ordered Ge0.75Si0.25 in P3m1, uniaxial strain ∥ [1-100]: -1.2% by PET-OMAD-S (machine-learned potential) -> volume per atom 22 Å³/atom
gamma-Si3N4 by vdW-DF-cx -> volume per atom 8 Å³/atom [observed: Si3N4 (P63/m): volume 10.39 Å³/atom (150 K, diffraction)]
hexagonal close-packed Ta by MACE-MPA-0 (machine-learned potential) -> volume per atom 19 Å³/atom [observed: Ta (P-421m): volume 18.41 Å³/atom (diffraction)]
ordered W0.75Mo0.25O3 in I4mm, (001) in-plane biaxial strain of -1% by DFT (PBEsol) -> volume per atom 14 Å³/atom
BaSr2Sn3O9 in P4/mmm, (001) in-plane biaxial strain of -1.5% by rigid-ion Morse (force field) -> volume per atom 13 Å³/atom
BeMg in P-6m2, 8 GPa by r²SCAN+D3(BJ) -> volume per atom 13 Å³/atom
BPS4 in I222 by PBEsol+D3 -> volume per atom 20 Å³/atom [observed: volume 22.15 Å³/atom (diffraction)]
Hg2Sb2O5 in P-3m1 by rev-vdW-DF2 -> volume per atom 15 Å³/atom
AlB2-type ThAl2, uniaxial strain ∥ [0001]: +2.4% by MACE-MPA-0 (machine-learned potential) -> volume per atom 24 Å³/atom [observed: unstrained ThAl2 (P6/mmm): volume 23.13 Å³/atom (diffraction)]
ordered Al0.5Ga0.5Sb0.25As0.75 in Pm by GFN1-xTB (tight binding) -> volume per atom 24 Å³/atom
B8N7As in Fmm2 by rev-vdW-DF2 -> volume per atom 10 Å³/atom
WSiC2 in P3m1, uniaxial strain ∥ [11-20]: +0.5% by DFT-LDA -> volume per atom 11 Å³/atom